Calculated properties

zincblende CdS (No. 216), +1.5% axial strain in the [111] direction
functional: PET-OMAD-S (machine-learned potential)
volume: 25 Å³ per atom
observed: unstrained CdS (F-43m): volume 24.81 Å³/atom (diffraction)

Hg4S3Te (R3m)
functional: Stillinger-Weber (force field)
volume: 27 Å³ per atom

trigonal B2Al4P3As3 (No. 156)
functional: mBEEF
volume: 19 Å³ per atom

Nb2Te (P4/nmm)
functional: HSE06+D3(BJ)
volume: 20 Å³ per atom

orthorhombic Eu4AgAs (No. 65)
functional: r²SCAN+D3(BJ)
volume: 30 Å³ per atom

tetragonal SrAuSF (No. 129)
functional: PET-MAD-S 1.6 (machine-learned potential)
volume: 19 Å³ per atom

tetragonal ZrPd2Au (No. 139), at a pressure of 20 GPa
functional: r2SCAN
volume: 15 Å³ per atom

orthorhombic B5N3PAs (No. 44)
functional: PET-OMAD-S (machine-learned potential)
volume: 8 Å³ per atom

BaGeSi (P-6m2)
functional: rev-vdW-DF2
volume: 28 Å³ per atom

monoclinic Zr2VTiSi4 (No. 6)
functional: PBEsol
volume: 16 Å³ per atom

β-Na3SbS4
functional: PBEsol
volume: 22 Å³ per atom
observed: Na3SbS4 (P-421c): volume 23.39 Å³/atom (diffraction)

AlB2 (P6/mmm), -1.2% uniaxial strain along [11-20]
functional: LDA
volume: 8 Å³ per atom

rhombohedral Ga4Te2SeS (No. 160)
functional: r²SCAN+rVV10
volume: 27 Å³ per atom

GaSb3Se4Te2 (R3m), +1.6% biaxial strain in the (0001) plane
functional: BEEF-vdW
volume: 30 Å³ per atom

rhombohedral Sr6Ca2N4Se (No. 160)
functional: r2SCAN
volume: 27 Å³ per atom

stannite Cu2HgGeS4 (No. 121), -0.75% axial strain in the [110] direction
functional: PBE0
volume: 20 Å³ per atom
observed: unstrained Cu2HgGeS4 (I-42m): volume 19.84 Å³/atom (diffraction)

K2CdSnBi2 (P3m1)
functional: PBEsol
volume: 39 Å³ per atom

orthorhombic TiMo2Al9 (No. 69)
functional: HSE06
volume: 15 Å³ per atom

La3AuGa2 (P4/mmm), -0.75% biaxial strain in the (001) plane
functional: r²SCAN+rVV10
volume: 26 Å³ per atom

triclinic TiTeSe2S2 (No. 2), (100) biaxial strain, ε = +3.6%
functional: r²SCAN+D3(BJ)
volume: 25 Å³ per atom

rhombohedral Cd3ZnSTe3 (No. 160)
functional: Stillinger-Weber (force field)
volume: 30 Å³ per atom

rhombohedral MgCdC2N4 (No. 166), 1/1 superlattice
functional: MS2
volume: 12 Å³ per atom

triclinic AlPTe3Se (No. 1)
functional: PET-OMat-S (machine-learned potential)
volume: 33 Å³ per atom

LiNbO3-type ZnTiO3 (R3c), -1.5% uniaxial strain along [0001]
functional: rigid-ion Morse (force field)
volume: 10 Å³ per atom

ZnInAlS4 (I-4)
functional: r2SCAN
volume: 23 Å³ per atom

tetragonal ordered In0.4Al0.6P (No. 119)
functional: TM
volume: 22 Å³ per atom

hexagonal Ti4InO2S (No. 187)
functional: SevenNet-l3i5 (machine-learned potential)
volume: 13 Å³ per atom

rhombohedral Ti2Pt2SnSi (No. 160)
functional: PBEsol
volume: 18 Å³ per atom

rhombohedral Sn3C (No. 166)
functional: r2SCAN
volume: 24 Å³ per atom

β-PtO2 (No. 58)
functional: SG4
volume: 11 Å³ per atom

monoclinic Mg6HfZr2In3 (No. 12)
functional: PBEsol
volume: 21 Å³ per atom

ZnIn2Se4 (R3m)
functional: SevenNet-l3i5+D3(BJ) (machine-learned potential)
volume: 26 Å³ per atom
observed: ZnIn2Se4 (I-4): volume 26.60 Å³/atom (diffraction)